At the PET-OMat-S (machine-learned potential) level, intermetallic Co₇Sn₄ [P6̄m2] shows a lowest Γ-point phonon frequency excluding acoustic modes (imaginary reported as negative) of -44.90 cm⁻¹.

At the GGA-PBEsol level, a two-dimensional (2D) nanosheet of tantalum tin selenide (TaSnSe₄) (+2.4% biaxial strain in its plane) shows a theoretical energy gap of 0.00 eV.

At the PBE0@PBE level, 10H-zinc(II) sulfide (started as P63mc (form 1)) shows a theoretical smallest direct gap of 3.916 eV. In experiments on ZnS (β, F-43m), the band gap is 3.6 eV (0 K).

At the LAK level, SnSb₂P₂I₂ [R3m] shows a mean density of states in a window of roughly ±0.2 eV centred on EF of 0.565 states/eV per atom.

At the GGA-PBEsol level, copper magnesium silicide (Cu₄MgSi) [P6̄m2] (at 10 GPa) shows a volume per atom of 11.7 Å³/atom.

At the SCAN level, TaWCN [Pmm2] (remark: doubtful: it includes the strain energy of another functional's geometry) shows an E_f of -0.57 eV atom⁻¹.

At the GGA-PBEsol level, ferroelectric orthorhombic hafnium dioxide (-2% uniaxial strain along [100]) shows a volume per atom of 10.8 Å³/atom. In the lab, unstrained HfO2 (P21/c) shows a volume of 11.53 Å³/atom (diffraction).

According to GGA-PBE, TiSiC₂ [Cm] (-2.4% biaxial strain in the (001) plane) has a maximum distance from C to its first-shell neighbors of 2.060 Å and a perpendicular strain ε⊥ along the (001) normal of 1.893 %.

According to GGA-PBE, 2H-tungsten(IV) telluride (+1.5% biaxial strain in the (0001) plane) (remark: doubtful) has a conduction-band effective mass of 0.46 m₀.

According to PET-OMat-S (machine-learned potential), AlNb₂AsS₄ [P3̄m1] has a lowest Γ-point phonon frequency excluding acoustic modes (imaginary reported as negative) of 34.43 cm⁻¹.

At the r²SCAN level, Al₄PSbAs₂ [I4̄] (+0.8% biaxial strain in the (110) plane) shows a lattice parameter a of 5.761 Å, a c of 11.58 Å, a calculated density of 3.549 g/cc, an average nearest-neighbor distance of 2.456 Å, a minimum distance from Sb to its nearest neighbors of 2.625 Å and a maximum distance from Sb to its first-shell neighbors of 2.634 Å.

According to revTPSS, intermetallic TiTaWAl₉ [Fmm2] has a mean density of states in a window of roughly ±0.4 eV centred on EF of 0.239 states/eV per atom.

According to GGA-PBE, ordered Zn₀.₂₅Cd₀.₇₅S [Amm2] (Imm2 order) has a calculated density of 4.492 g/cc, an average nearest-neighbor distance of 2.464 Å, a lattice parameter a of 4.097 Å, a unit cell dimension b of 8.221 Å and a c of 11.65 Å.

According to DFT-LDA, zinc-blende cadmium(II) sulfide has a volume per atom of 23.8 Å³/atom. As measured, CdS (F-43m) has a volume of 24.81 Å³/atom (diffraction).

At the r²SCAN level, titanium platinum silicide (TiPtSi) [F4̄3m] (-2.4% biaxial strain in the (001) plane, other dimensions held) shows a theoretical energy gap of 1.06 eV.

According to DFT-LDA, Sr₂CuO₂I₂ [I4/mmm] has a volume per atom of 21.4 Å³/atom.

At the MACE-MPA-0 (machine-learned potential) level, cubic barium titanium oxide (+1.6% biaxial strain in the (001) plane) shows a total energy per atom referenced to zero strain of 6.054 meV per atom and a mean in-plane stress σ∥ (positive = tensile) of 4.476 GPa.

According to r²SCAN, scheelite-type KO₄I (on the lattice of KO4Br) has a theoretical smallest direct gap of 2.611 eV.

According to GGA-PBEsol, alpha-quartz SiO2 [P3221] has a theoretical smallest direct gap of 5.939 eV. Experiment gives SiO2 (P42/mnm) an optical gap of 8.75 eV (single crystal, 290 K, optical absorption threshold).

According to r²SCAN, BAlSb2 [R3m] has a volume per atom of 23.7 Å³/atom.

At the GGA-PBE level, cesium potassium gallium fluoride (Cs₂KGaF₆) [Fm3̄m] shows a shear modulus (VRH average) of 16.73 GPa, a Young's modulus (Voigt–Reuss–Hill average) of 43.05 GPa, an elastic stiffness coefficient c11 of 62.45 GPa, an elastic stiffness coefficient c12 of 19.12 GPa and an elastic stiffness coefficient c44 of 14.07 GPa.

At the PET-OMAD-S+D3(BJ) (machine-learned potential) level, LiAlSi₂N₄ [I4̄] shows a shear modulus (VRH average) of 116.9 GPa, a Young's modulus (Voigt–Reuss–Hill average) of 291.1 GPa, an elastic stiffness coefficient c11 of 292.2 GPa, an elastic stiffness coefficient c12 of 120.3 GPa, an elastic stiffness coefficient c13 of 156.2 GPa and an elastic stiffness coefficient c33 of 263.8 GPa.

At the HSE06@PBE level, BaPbZr2O6 [Pmm2] (+3% biaxial strain in the (001) plane, other dimensions held) shows a theoretical smallest direct gap of 4.647 eV.

At the PET-OMAD-S (machine-learned potential) level, a two-dimensional (2D) nanosheet of TiPtS₃Se shows an E_f of -0.83 eV atom⁻¹.

At the GGA-PBE level, intermetallic Ag₂CuIn [P3m1] (at 6 GPa) shows a mean density of states in a window of roughly ±0.4 eV centred on EF of 0.288 states/eV per atom.

At the DFT-LDA level, InBSb₂ [R3m] shows an E_f of 0.43 eV atom⁻¹.

At the GGA-PBE level, copper [Fm3̄m] shows a polycrystalline transverse sound velocity of 2.395 km s⁻¹ and a θD^el of 349.9 K. In experiments on Cu (Fm-3m), the transverse speed of sound is 2325 m/s (fcc) and the Debye temperature is 343 K (fcc).

At the GGA-PBE level, In₂NSb [R3̄m] shows a mean density of states in a window of roughly ±0.2 eV centred on EF of 0.432 states/eV per atom and an average band velocity magnitude at EF of 6.896 10⁵ m/s.

According to PBE+rVV10L, h-boron nitride [P6₃/mmc] (-3% biaxial strain in the (0001) plane) has a volume per atom of 8.8 Å³/atom. Measurements on unstrained BN (P63/mmc) find a volume of 9.04 Å³/atom (diffraction).

According to WC, HgCd₃S₂Se₂ [P3m1] (-1% biaxial strain in the (0001) plane) (remark: doubtful: the gap is so narrow that the bands may be crossed or inverted) has a theoretical smallest direct gap of 0.138 eV.

At the GGA-PBEsol level, intermetallic Ru₃Pt [Imm2] (+2.25% biaxial strain in the (001) plane, other dimensions held) shows a mean density of states in a window of roughly ±0.2 eV centred on EF of 1.158 states/eV per atom, an average band velocity magnitude at EF of 3.714 10⁵ m/s, a total energy per atom referenced to zero strain of 31.96 meV per atom and a mean in-plane stress σ∥ (positive = tensile) of 15.72 GPa.

At the r²SCAN level, Si₂GeO₆ [C2] (+0.8% biaxial strain in the (001) plane) shows a conduction-band effective mass of 0.52 m₀.